## HfZrP2S2 (Imm2, #44)
DFT (r2SCAN) results
average volume per atom: 17.9 Å^3/atom

## CrN (Pmmn)
DFT (r2SCAN) results
DOS(EF): 0.39 per eV per atom

## C14H16N2O2 (P2_1, #4)
r2SCAN+rVV10 results
mean Bader charge on carbon atoms: 0.30 e
mean Bader charge on hydrogen atoms: 0.05 e
mean Bader charge on oxygen atoms: -1.19 e
mean Bader charge on nitrogen atoms: -1.30 e

## SrEuVO2Br2 (I4mm, #107)
r2SCAN+U results
electron effective mass: 0.85 m₀

## C4H10INO (P2_1/c, #14)
r2SCAN+rVV10 results
N 2p electron count per atom (filled states): 3.3
band center ε_2p − E_VBM of occupied N states: -7.82 eV
I 5p electron count per atom (filled states): 5.7
band center ε_5p − E_VBM of occupied I states: -0.45 eV

## SrAu2GaGe (P4/nmm, #129)
DFT (r2SCAN) results
lightness (L*): 81
a*: -5
yellowness (b*): 3
chroma C*: 6

## Pr2MoTe4O14 (P-1, #2)
DFT (r2SCAN) results
average volume per atom: 16.3 Å^3/atom
experimental value: volume = 16.03 Å³/atom (293 K, diffraction)

## Rh2FeSi (Cmcm, #63)
DFT (r2SCAN) results
interband contribution to ε2 at 0.5 eV: 36
interband contribution to ε2 at 0.75 eV: 27
interband contribution to ε2 at 1 eV: 24
interband contribution to ε2 at 1.25 eV: 29
interband contribution to ε2 at 1.5 eV: 27
interband contribution to ε2 at 2 eV: 22

## YGa3 (R-3m, #166)
DFT (r2SCAN) results
bare intraband plasma frequency ħω_p: 4.14 eV
minimum principal-axis bare plasma energy ħω_p,min: 3.56 eV
first (lowest) plasmon energy: 14.22 eV
plasmonic quality factor −ε1/ε2 at 633 nm: 0.39
total solar absorptance of an opaque surface: 32 %
daylight transmittance of a 10 nm film: 13 %

## ScRhB4 (Cmmm, #65)
DFT (r2SCAN) results
mean imaginary part of the interband dielectric function from 800 to 2500 nm: 18

## Y2PdPt3Ga4 (P-4m2, #115)
DFT (r2SCAN) results
hyperbolic spectral bandwidth Δ(ħω): 0.00 eV
mean imaginary part of the interband dielectric function from 800 to 2500 nm: 47

## V3As2O9 (P4bm, #100)
r2SCAN+U+rVV10 results
elastic tensor component C11: 203 GPa
elastic tensor component C12: 66.4 GPa
elastic tensor component C13: 55.2 GPa
elastic tensor component C33: 34.4 GPa
elastic tensor component C44: 42.7 GPa
elastic tensor component C66: 92.2 GPa

## Rb2LiPCl6 (Fm-3m, #225)
r2SCAN+rVV10 results
average volume per atom: 24.2 Å^3/atom

## K2La2O(BO3)2 (P2_1/c, #14)
hybrid DFT (HSE06) results
calculated Eg (direct): 5.89 eV
calculated fundamental gap including spin–orbit effects: 5.87 eV

## K2TiH2F8 (P2_1/c, #14)
DFT (r2SCAN) results
a-axis hole effective mass: 27 m₀

## KAc(SeO3)2 (R-3, #148)
DFT (r2SCAN) results
minimum Se–O interatomic distance: 1.70 Å
minimum Ac–O interatomic distance: 2.52 Å
minimum K–O interatomic distance: 2.81 Å

## CeMn2SnO6 (R3, #146)
r2SCAN+U results
Sn 5s electron count per atom (filled states): 0.7
band center ε_5s − E_VBM of occupied Sn states: -7.19 eV
Sn 5p electron count per atom (filled states): 0.9
band center ε_5p − E_VBM of occupied Sn states: -4.85 eV
O 2p electron count per atom (filled states): 5.0
band center ε_2p − E_VBM of occupied O states: -3.27 eV

## RaMg2(AsO4)2 (R-3, #148)
DFT (r2SCAN) results
average volume per atom: 13.5 Å^3/atom

## Sm2Mo3O12 (C2/c, #15)
DFT (r2SCAN) results
average volume per atom: 14.0 Å^3/atom

## Zr2GeAs3 (P-4m2, #115)
DFT (r2SCAN) results
mean imaginary part of the interband dielectric function from 800 to 2500 nm: 24

## C13H18N2O4 (P-1, #2)
r2SCAN+rVV10 results
mean Bader charge on carbon atoms: 0.23 e
mean Bader charge on hydrogen atoms: 0.27 e
mean Bader charge on oxygen atoms: -1.27 e
mean Bader charge on nitrogen atoms: -1.37 e

## BaPdCuSi2 (I-4m2, #119)
DFT (r2SCAN) results
minimum Cu–Si interatomic distance: 2.50 Å
minimum Pd–Si interatomic distance: 2.50 Å
minimum Ba–Pd interatomic distance: 3.35 Å

## CuFeF5 (P-1)
r2SCAN+U results
electron effective mass: 8.60 m₀

## SrCa(CO3)2 (Pmc21)
DFT (r2SCAN) results
magnitude of the Ca quadrupole coupling constant: 1.17 MHz
frequency of the uppermost Ca NQR line: 0.249 MHz

## RhV2S4 (C2/m)
DFT (r2SCAN) results
minimum V–S interatomic distance: 2.35 Å
minimum Rh–S interatomic distance: 2.40 Å

## Na3Li2AgCl6 (C2/m, #12)
hybrid DFT (HSE06) results
calculated electronic band gap: 4.97 eV

## AgInO(SO4) (C2/c, #15)
DFT (r2SCAN) results
S 3p electron count per atom (filled states): 1.2
band center ε_3p − E_VBM of occupied S states: -7.60 eV
O 2p electron count per atom (filled states): 4.9
band center ε_2p − E_VBM of occupied O states: -3.91 eV

## Sr2RhCu3Ge4 (P-4m2, #115)
DFT (r2SCAN) results
ωp: 4.91 eV
r.m.s. Fermi speed: 6.05 ×10⁵ m/s
ρ0λ product: 13.3 ×10⁻¹⁶ Ω m²
ωp,min: 2.06 eV
maximum plasma energy ħω_p: 5.83 eV
resistivity scaling figure of merit ρλ for the best axis: 9.51 ×10⁻¹⁶ Ω m²

## Ba2Pt4ZnSb3 (P-4m2, #115)
DFT (r2SCAN) results
partial DOS of Ba 5d states at EF per eV and Ba atom: 0.47
partial DOS of Pt 5d states at EF per eV and Pt atom: 0.33
partial DOS of Zn 3d states at EF per eV and Zn atom: 0.006
partial DOS of Sb 5s states at EF per eV and Sb atom: 0.032
partial DOS of Sb 5p states at EF per eV and Sb atom: 0.47

## C9H11Cl3N6Pt (P2_1/m, #11)
r2SCAN+rVV10 results
average volume per atom: 11.4 Å^3/atom

## Sc2HfGa2 (P4/mbm, #127)
DFT (r2SCAN) results
remark: metallic, and in good metals electrons carry most of the heat
Pugh ratio (K/G): 1.69
longitudinal speed of sound: 4.98 km/s
shear sound velocity: 2.87 km/s
Debye velocity: 3.18 km/s
Debye temperature θD: 350 K
amorphous limit of the lattice thermal conductivity: 0.81 W m⁻¹ K⁻¹

## LaAu2Ge2 (P4/nmm, #129)
DFT (r2SCAN) results
mean Bader charge on lanthanum atoms: 1.65 e
mean Bader charge on gold atoms: -0.90 e
mean Bader charge on germanium atoms: 0.08 e